DFT results

- HFeOSe (Pm): r2SCAN theoretical band gap 0.00 eV
- trigonal BaAl₂Zr₂O₈ (P3̄): r2SCAN theoretical band gap 4.76 eV
- monoclinic NbSe₃ (P2₁/m): HSE06+D3(BJ) theoretical band gap 0.00 eV
- rhombohedral LiScHf₂O₆ (R3): HSE06 theoretical band gap 6.43 eV
- orthorhombic Y₃NbO₇ (Cmcm), (001) plane strained biaxially by +0.8%: PBEsol theoretical band gap 2.92 eV
- Rb3KZn2Pb2 (Pm), -0.75% biaxial strain in the (001) plane: PBEsol theoretical band gap 0.25 eV
- PbS3 (P21/m), at 6 GPa: LDA theoretical band gap 0.00 eV
- triclinic C₂H₇N₃Se₂ (P1̄): r²SCAN+rVV10 theoretical band gap 1.18 eV
- triclinic C₂H₁₈CdN₂O₁₂S₂ (P1̄), under 1 GPa pressure: HSE06+D3(BJ) theoretical band gap 6.58 eV
- rhombohedral AgBiS₂ (R3m): optPBE-vdW theoretical band gap 1.48 eV; vs experiment: AgBiS2 (alloy, Fm-3m): band gap = 0.98 eV (295 K, UV-Vis-NIR absorption)
- monoclinic Ga₅AlN₂Sb₄ (C2): LDA theoretical band gap 0.00 eV
- monoclinic C₃H₅ClN₂Se (P2₁/c): PBE0 theoretical band gap 5.94 eV
- tetragonal Sc₂VPO₈ (I4̄m2), under 6 GPa pressure: HSE06 theoretical band gap 4.58 eV; vs experiment: ScV0.5P0.5O4 (alloy, I41/amd) at ambient pressure: band gap = 3.46 eV (295 K, diffuse reflectance)
- rhombohedral Li₂HCl (R3̄m): vdW-DF-cx theoretical band gap 4.11 eV
- HP-clinoenstatite MgSiO₃, (100) plane strained biaxially by -1%: HSE06 theoretical band gap 6.67 eV; vs experiment: unstrained MgSiO3 (enstatite, Pbca): band gap = 8.8 eV (300 K, normal-incidence specular reflectance)
- tetragonal Cd₂HgS₃ (I4/mmm): r2SCAN theoretical band gap 0.00 eV